Computed values

Task: estimate the r2SCAN result for the (11-20) surface of rhombohedral Be4BO4N (R3m, rhombohedral).
Answer: valence band maximum below the vacuum level 5.79 eV

Task: estimate the r2SCAN result for tetragonal SrNdGaO4 (I4mm, tetragonal).
Answer: atomic volume 13.0 A^3/atom

Task: estimate the HSE06 result for rhombohedral cadmium hafnate (R-3, rhombohedral).
Answer: calculated smallest direct gap 4.72 eV, calculated SOC-corrected band gap 4.54 eV, crystallographic density Dx 8.54 g/cm^3 and ΔE vs. competing phases 9 meV atom⁻¹

Q: What does r2SCAN give for monoclinic Mo10As7 (Pm, monoclinic)?
A: The calculated VBM–CBM gap is 0.00 eV.

Task: estimate the LDA result for the (10-10) surface of 4H-gallium(III) arsenide (P6_3mc, hexagonal).
Answer: surface energy 0.86 J/m^2
Experimentally, GaAs (F-43m) has a surface energy of 0.73 J/m² (single crystal, (110) face, indentation bend fracture).

Task: estimate the r2SCAN result for orthorhombic CaGdSc4O8 (Pmn2_1, orthorhombic).
Answer: formation energy from the elements -3.64 eV/atom

Task: estimate the r²SCAN, against HSE06's band edges result for a N_O center in monoclinic PbZrSiO5 (C2/c, monoclinic).
Answer: classical capture barrier 1.85 eV

Task: estimate the r²SCAN+rVV10 result for LiGeSi3As4 (Pbam).
Answer: crystallographic density Dx 3.76 g/cm^3, ΔE vs. competing phases 26 meV atom⁻¹ and cohesive energy (E_coh) 3.79 eV/atom

Task: estimate the r2SCAN result for the (10-12) surface of hexagonal TbNiSiH2 (P6_3/mmc, hexagonal) (NSP calculation).
Answer: surface energy 1.45 J/m^2

Q: What does r2SCAN give for Mn4Ni9Hg6 (P4/m)?
A: The formation energy from the elements is 0.01 eV/atom.

Q: What does r2SCAN give for Mn2Ga5 (P4/mbm) (remark: the magnetic order is undecided)?
A: The net magnetic moment μ is 0.73 μB per atom.
When Mn2Ga5 (P4/mbm) is measured, the saturation moment per atom is 0.3871 μB (magnetisation measurement).

Task: estimate the r²SCAN+rVV10 result for orthorhombic Ga5As3S3 (Pmm2, orthorhombic).
Answer: crystallographic density Dx 4.50 g/cm^3, ΔE vs. competing phases 23 meV atom⁻¹ and cohesive energy (E_coh) 3.64 eV/atom

Task: estimate the r2SCAN result for monoclinic Y3W2SbO12 (Pc, monoclinic).
Answer: shear modulus μ 69 GPa and tensile modulus 176 GPa

Task: estimate the r2SCAN result for monoclinic Mo6NiZn3N2 (P2_1, monoclinic).
Answer: incompressibility 254 GPa

Q: What does r2SCAN give for monoclinic NiRuSbTe3 (P2_1, monoclinic)?
A: The crystallographic density Dx is 8.29 g/cm^3, the ΔE vs. competing phases is 88 meV atom⁻¹, the cohesive energy (E_coh) is 3.62 eV/atom and the electronic density of states at the Fermi level N(EF) is 0.23 per eV per atom.

Q: What does r2SCAN give for trigonal Na3Ti8N12 (P-3m1, trigonal)?
A: The net magnetic moment μ is 0.00 μB per atom.

Task: estimate the r2SCAN result for cubic ordered LiMg0.25Zn0.75N (P-43m, cubic).
Answer: formation energy from the elements -0.48 eV/atom

Q: What does r2SCAN give for GeSi2O6 (C2)?
A: The incompressibility is 42 GPa.

Q: What does r2SCAN give for cubic ScZr3O (Pm-3m, cubic)?
A: The shear modulus μ is 61 GPa and the tensile modulus is 158 GPa.

Task: estimate the RPBE result for the (110) surface of cubic Zr3Ru4Bi (Im-3m, cubic).
Answer: E_ads(N) from RPBE -0.96 eV

Task: estimate the r2SCAN result for rhombohedral ordered Sr0.8Ca0.2O (R-3m, rhombohedral).
Answer: atomic volume 16.5 A^3/atom

Task: estimate the HSEsol result for triclinic Na8Mg9Al6SiP16 (P1, triclinic).
Answer: formation energy from the elements -0.70 eV/atom

Q: What does r2SCAN give for the (110) surface of monoclinic Sc2Ir3Al9 (C2/c, monoclinic)?
A: The surface energy is 1.92 J/m^2.

Q: What does r2SCAN give for rhombohedral Li17Zr9N17 (R3m, rhombohedral)?
A: The net magnetic moment μ is 0.00 μB per atom.